Calculated properties

rhombohedral double perovskite TaBiBa2O6 by HSE06 → calculated minimum direct band gap 3.61 eV; vs experiment: TaBiBa2O6 (R-3): band gap 3.2 eV (film, 40 nm, optical absorption)
perovskite VHoO3 by r2SCAN+rVV10 (remark: or more) → splitting between the spin-up and spin-down valence band maxima 3 eV
cubic SnPtS in P213, face: (1 0 0), atoms: as cut by a search for surface states (r2SCAN) → calculated surface bandgap Eg 0.00 eV
TmTaO4 in P2/c by r2SCAN → ρ 9.68 g/cm³, decomposition energy (negative if stable) -68 meV atom⁻¹
trigonal InRh3Sc2 in P-3m1 by r2SCAN → V/N 16 Å3/atom
CaO by r2SCAN → shear modulus of elasticity 82 GPa, Young's modulus (Y) 200 GPa; vs experiment: shear modulus 81.2 GPa (lime, 298 K, isotropic average), Young's modulus 200 GPa (ceramic)
orthorhombic ordered ScTe0.75Se0.25 in Cmmm by r2SCAN+rVV10 → compression modulus 74 GPa
tetragonal Pd3IrLa2Ge4 in P4mm, (113) facet by r2SCAN → specific surface energy 1.2 J/m^2
triclinic Lu12Y11NbO48 in P1 by r2SCAN → magnetic moment 0.0 Bohr magnetons per atom
tetragonal GdTe2 in P4/nmm, (211) facet by r2SCAN → specific surface energy 0.4 J/m^2
BaTiO3 in Amm2 by r2SCAN → ρ 5.94 g/cm³, decomposition energy (negative if stable) -40 meV atom⁻¹, atomization energy per atom 6.44 eV per atom; vs experiment: BaTiO3 (P4mm): density 6.017 g/cm³
Cu2CdGeSe2S2 in C2 by r2SCAN → V/N 21 Å3/atom
monoclinic Cu31Ba16NaO32 in C2/m by r2SCAN → compression modulus 74 GPa
hexagonal IrRu5 in P-62m, (0001) facet by r2SCAN (remark: on the Ru side of (0001), next to Ru) → dissociative adsorption barrier of gas-phase N2 (r2SCAN) 0.73 eV, Ea(N2* dissociation, r2SCAN) 1.48 eV, ETS(N2 dissociation, r²SCAN) 0.73 eV, r²SCAN co-adsorption energy of adjacent N2 fragments -2.10 eV
211 MAX phase AlZr2C, (10-10) facet by r2SCAN → work function 3.4 eV
half-Heusler PdMgSb in F-43m by r2SCAN → ρ 6.72 g/cm³, decomposition energy (negative if stable) -52 meV atom⁻¹, atomization energy per atom 3.45 eV per atom, total density of states (TDOS) at EF 0.40 per eV per atom
Th2PdSi3 in Fmmm, (100) surface by r2SCAN+rVV10 → specific surface energy 1.7 J/m^2
rhombohedral Fe4CoBi5O15 in R3c by r2SCAN → ρ 8.57 g/cm³, atomization energy per atom 4.52 eV per atom
monoclinic In23Se28 in Cm by r2SCAN+rVV10 → magnetic moment 0.0 Bohr magnetons per atom
rhombohedral SnTi4Zr12Ba15O48 in R3m by r2SCANh → calculated band-gap energy 3.4 eV
orthorhombic IrLaCa2 in Pnma by r2SCAN → magnetic moment 0.0 Bohr magnetons per atom
orthorhombic Zn5MnZr6 in Immm by r2SCAN → ΔHf -0.2 eV per atom
orthorhombic CdYCsSe3 in Cmcm, (010) facet by HSE06, as a correction to r2SCAN+rVV10 → ionization energy I from DFT-HSE06 3.60 eV, electron affinity χ of the lowest-energy surface calculated with HSE06 0.52 eV
tetragonal ordered Ba0.5Ca0.5Te2 in P4/nbm by HSE06 → calculated minimum direct band gap 1.55 eV